Compound  Symmetry  Case  Functional  Remark  Calculated energy band gap [eV]  expt.
C8H7BrO2  P-1  +1% (001) biaxial strain  r2SCAN+D3(BJ)  -  2.64  -
Pb4SSe2Te  P4mm  -  TPSSh  doubtful  0.71  -
TmBi2O4Cl  P4/mmm  -  DFT-PBEsol  -  0.00  -
InScS2  P63/mmc  -1% (10-10) biaxial strain  DFT-HSE06  -  0.87  -
Ga2IrO6  Pnnm  +2% axial strain in the [100] direction  DFT-r2SCAN  -  0.00  -
AgSrTeBr  P4/nmm  -  PBEsol+D3(BJ)  -  1.26  -
Sn3NbS5Se3  Cm  at 0.5 gigapascals  MS1  -  0.00  -
cubic SrTiO3  Pm-3m  -1.2% biaxial strain in the (111) plane  DD-r2SCANH  -  3.79  unstrained SrTiO3 (cubic perovskite, Pm-3m): band gap 3.2 eV
Bi2S2ICl  P3m1  -  rev-vdW-DF2  -  0.94  -
Sn6Ru5Mn  C2/m  -  HISS  -  0.00  -
C6H10Cl4N4Sn  P-1  -  RS-DDH  -  3.67  -
TiZnF6  Fm-3m  at 12 gigapascals  GLLB-SC  -  7.07  -
Al4Cu5Ru  P3m1  -  DFT-r2SCAN  -  0.00  -
Fe5Co  Amm2  cell parameters taken from CoNi5  DFT-HSE06  -  0.00  -
SnRaLiNaSe4  I-4  -2.4% (001) biaxial strain  DFT-HSE06  -  3.04  -
Cu3AgPd2  I4/mmm  -  BEEF-vdW  -  0.00  -
CdSiAs2  Cm  -  sX-LDA  -  0.00  CdSiAs2 (chalcopyrite, I-42d): band gap 1.55 eV
SnNiIr2  P4/mmm  -  DFT-HSE06  -  0.00  -
HgCu2SiS2TeSe  P1  -1.5% (001) biaxial strain  DFT-r2SCAN  -  0.54  -
Al5In2P5Sb2  R3m  -3% axial strain in the [11-20] direction  DFT-r2SCAN  doubtful: the gap is so narrow that the bands may be crossed or inverted  0.13  -
Ag2CaO4  I41/a  -  DFT-HSE06  -  2.45  -
rhombohedral AlLaO3  R-3c  strained +3% in shear between [0001] and [11-20]  vdW-DF2  -  3.71  unstrained AlLaO3 (perovskite, R-3c): band gap 5.6 eV
SnSSe  P63mc  +3% (0001) biaxial strain  DFT (LDA)  -  0.44  SnSSe (alloy, P-3m1): band gap 1.59 eV (nanostructure, diffuse reflectance)
C3H3BrO2  Cmc21  -  HSE06+D3  -  4.18  -
AuCu5Co4Hf6  Amm2  uniaxial ε_[001] = -2.4%, ε_⊥ = 0  DFT-HSE06  -  0.00  -
Cd6Zn4Se2TeS7  Pm  -  DFT-HSE06  -  1.11  -
PtSnTiS6  P3m1  -1.6% (0001) biaxial strain  DFT-HSE06  -  1.02  -
CdPbTeSe  P4/mmm  -  DFT-HSE06  -  0.00  -
Ba5SrTi4O14  Amm2  -  Hartree-Fock  -  12.24  -
CoFe2LuC  P4/mmm  cell parameters taken from ScFe2CoC  DFT-HSE06  -  0.00  -
CuAlTe2  I-42d  +1.5% biaxial strain in the (001) plane  DFT-HSE06  -  2.11  unstrained CuAlTe2 (I-42d): band gap 2.06 eV (approximate)
Al3CuPtNi  Pmm2  at 5 gigapascals  DFT (LDA)  -  0.00  -